DFT results

According to DFT (r2SCAN), Ca2Au2Pb (P4/mbm) has a V/N of 24.9 Å^3/atom. In experiments on it, the volume is 24.72 Å³/atom (293 K, diffraction).

At the r2SCAN+D4 level, 2H-WSeS (P63mc) shows a V/N of 19.4 Å^3/atom.

According to DFT (r2SCAN), LiMg2In (F-43m) (no spin) has a V/N of 20.7 Å^3/atom.

At the r2SCAN+U level, LiMnO2 (I41/amd) shows a V/N of 8.9 Å^3/atom. When LiMnO2 (Pmmn) is measured, the volume is 9.26 Å³/atom (diffraction).

At the r2SCAN+rVV10 level, Zn2Si2O3(BO3)2 (P21) shows a V/N of 12.7 Å^3/atom.

According to DFT (r2SCAN), NiCu2Au (P4/mmm) has a V/N of 12.7 Å^3/atom.

According to r2SCAN+D4, (HF)4(ClF) (Cm) has a V/N of 16.0 Å^3/atom.

At the DFT (r2SCAN) level, LaMgNiAgIn2 (Cmcm) shows a V/N of 22.2 Å^3/atom.

According to r2SCAN+rVV10, C4H3ON (P-1) has a V/N of 8.7 Å^3/atom.

At the DFT (r2SCAN) level, Li4PdH4 (R-3m) shows a V/N of 10.2 Å^3/atom.

At the r2SCAN+rVV10 level, Sc3ReC4 (Immm) shows a V/N of 11.6 Å^3/atom.

At the rev-vdW-DF2 level, NaCaCu2O4 (Amm2) shows a V/N of 12.4 Å^3/atom.

At the hybrid DFT (HSE06) level, molybdomenite (PbSeO3) shows a V/N of 16.4 Å^3/atom. When it is measured, the volume is 15.93 Å³/atom (diffraction).

According to DFT (r2SCAN), ScZr2S4 (P4/mmm) has a V/N of 19.7 Å^3/atom.

At the optB86b-vdW level, pilsenite (Bi4Te3) (R-3m) shows a V/N of 34.5 Å^3/atom. Measurements on it find a volume of 34.22 Å³/atom (diffraction).

According to DFT (r2SCAN), Ru5B7 (P-6m2) has a V/N of 9.5 Å^3/atom.